Simulation summary

ScAgO2 [P63/mmc], +0.5% biaxial strain in the (0001) plane / PET-OMAD-S (machine-learned potential) / elastic strain energy: 0.483 meV per atom / mean in-plane normal stress in the tension-positive convention: 1.133 GPa
rhombohedral BaGeN [R-3m] / DFT (LDA) / average DOS within approximately ±0.2 eV of the Fermi level: 0.951 states/eV per atom
cubic Ni2SnO4 [Fd-3m] / rigid-ion Morse (force field) (remark: not the ground state) / isotropic aggregate V_P: 6.047 km/s / transverse wave speed c_T in a polycrystalline solid: 2.845 km/s / θ_D from the mean sound velocity: 424.5 K
orthorhombic ScGaAl2N4 [Pmm2], +1% (001) biaxial strain / DFT (PBEsol) / volume: 11.7 A^3/atom
monoclinic Sn2ZrF8 [C2/m], +2.4% (001) biaxial strain / rVV10 / lattice parameter a: 10.62 Å / unit-cell parameter b: 7.886 Å / c-axis lattice parameter: 4.842 Å / density: 4.170 g cm⁻³ / average nearest-neighbor distance: 2.109 Å / shortest bond length from Sn to its first coordination sphere: 2.227 Å
trigonal Os3As2 [P-3m1] / SevenNet-0 (machine-learned potential) / volume: 16.0 A^3/atom
monoclinic KInGe2O6 [C2/c] / DFT (r2SCAN) / lattice parameter a: 10.35 Å / unit-cell parameter b: 9.528 Å / c-axis lattice parameter: 5.636 Å / density: 4.891 g cm⁻³ / average nearest-neighbor distance: 1.876 Å / β (conventional cell): 105.0 °
rhombohedral In2Al3As3P2 [R3m] / hybrid DFT (HSE06) (remark: doubtful) / average electron effective mass: 0.34 m_0
SnGe3 [I-42d] / PET-OMAD-S (machine-learned potential) / formation energy: 0.03 eV per atom
orthorhombic Mo5Sn [Cmmm], fixed Ta5Sn cell / DFT (r2SCAN) / average nearest-neighbor distance: 2.819 Å / Mo-site bond distance averaged over the first neighbor shell: 3.043 Å
rock-salt scandium monoselenide [Fm-3m], +2% (001) biaxial strain / DFT (LDA) / volume: 19.8 A^3/atom; vs observed: unstrained ScSe (Fm-3m): volume 20.09 Å³/atom (diffraction)
tetragonal YPt2Zn [P4/mmm] / HISS / average DOS within approximately ±0.2 eV of the Fermi level: 0.348 states/eV per atom / average v_F: 7.659 10⁵ m/s